Simulation summary

compound & space group & system & measured & method & remark & average volume per atom [Å3/atom] \\
\hline
orthorhombic GaIn3PAs3 & Pmm2 & - & - & GGA-PBEsol & - & 26.1 \\
trigonal Ge3Br2I4 & P-3m1 & (0001)-plane biaxial strain: +2% & - & LDA & - & 32.0 \\
MgMn9Zn2O16 & C2 & - & - & PBE+U & - & 11.4 \\
orthorhombic Nb2O5 & Pmm2 & (010)-plane biaxial strain: +0.5% & unstrained Nb2O5 (C2/c): volume 11.91 Å³/atom (diffraction) & GGA-PBEsol & - & 12.4 \\
rhombohedral NbTiC2 & R-3m & - & - & GGA-PBEsol & - & 10.5 \\
Y2PtZn & P4/mmm & +1% biaxial strain in the (001) plane & - & SevenNet-l3i5 (machine-learned potential) & - & 22.5 \\
monoclinic FeKS2 & C2/c & - & volume 24.80 Å³/atom (diffraction) & PET-OMat-S (machine-learned potential) & - & 24.1 \\
KFe2S6 & Fd-3m & - & - & GGA-PBE & not the ground state & 20.7 \\